Calculated properties

At the r²SCAN+rVV10 level, orthorhombic perovskite LaInO$_3$ shows an atomic volume of 14 Å³ per atom. Measurements on it find a volume of 13.97 Å³/atom (295 K, diffraction). At the r2SCAN level, ScNbNi2Sn2 (R3m) shows an atomic volume of 18 Å³ per atom. According to r2SCAN, Na$_5$ReO$_6$ (C2/m, #12) has an atomic volume of 12 Å³ per atom. In the lab, it shows a volume of 10.83 Å³/atom (diffraction). According to r2SCAN, ScNi$_2$Ge (Pnma, #62) has an atomic volume of 14 Å³ per atom. At the r²SCAN+rVV10 level, AgHg$_2$AlTe$_4$ (I$\bar{4}$2m, #121) shows an atomic volume of 32 Å³ per atom. According to HSE06, BaZn$_2$(AsO$_4$)$_2$ (P2$_1$/c, #14) has an atomic volume of 16 Å³ per atom. In the lab, it shows a volume of 15.90 Å³/atom (diffraction). According to r2SCAN, FeNi8 (I4/mmm) has an atomic volume of 11 Å³ per atom. At the HSE06 level, thortveitite-type Cd$_2$As$_2$O$_7$ (C2/m, #12) shows an atomic volume of 14 Å³ per atom. Experimentally, it has a volume of 13.55 Å³/atom (293 K, diffraction). According to r2SCAN, Y$_3$Rh$_2$Cu (P4/mmm, #123) has an atomic volume of 20 Å³ per atom. At the r2SCAN level, MgZn$_2$Se$_3$ (Cc, #9) shows an atomic volume of 24 Å³ per atom. At the r2SCAN level, ordered TiGe$_{0.125}$Si$_{0.875}$ (P$\bar{1}$, #2) shows an atomic volume of 15 Å³ per atom. According to r2SCAN, CrB-type LaGa (Cmcm) has an atomic volume of 28 Å³ per atom. According to HSE06, CuMg2InS4 (Pmn21) has an atomic volume of 22 Å³ per atom. According to r2SCAN, Na$_3$HgF$_7$ (Cm, #8) has an atomic volume of 14 Å³ per atom. According to r2SCAN, Pd$_2$BiPo (P$\bar{6}$m2, #187) has an atomic volume of 23 Å³ per atom. According to r²SCAN+rVV10, ZnBe2Te3 (Imm2) has an atomic volume of 24 Å³ per atom. According to r²SCAN+rVV10, HoRh$_3$Ge$_7$ (R$\bar{3}$c, #167) has an atomic volume of 16 Å³ per atom. According to optB86b-vdW, chalcopyrite BeGeP$_2$ has an atomic volume of 18 Å³ per atom. At the r2SCAN level, CaMg$_2$As$_2$ (P$\bar{3}$m1, #164) shows an atomic volume of 23 Å³ per atom. Experiment gives it a volume of 23.26 Å³/atom (diffraction). According to r2SCAN, AgGaSeS (Cc, #9) has an atomic volume of 23 Å³ per atom. According to HSE06, AgZn$_2$InPo$_4$ (I$\bar{4}$2m, #121) has an atomic volume of 35 Å³ per atom. According to r2SCAN, La$_2$PtGa (Amm2, #38) has an atomic volume of 27 Å³ per atom. According to r2SCAN, Hf$_7$B$_6$CN$_2$ (Cmmm, #65) has an atomic volume of 11 Å³ per atom. According to r2SCAN, CaPtP (P$\bar{6}$m2, #187) has an atomic volume of 20 Å³ per atom. At the r²SCAN+U level, TlFeF$_3$ (Cmmm, #65) shows an atomic volume of 15 Å³ per atom. At the r2SCAN level, Sc6CN2 (C2/m) shows an atomic volume of 16 Å³ per atom.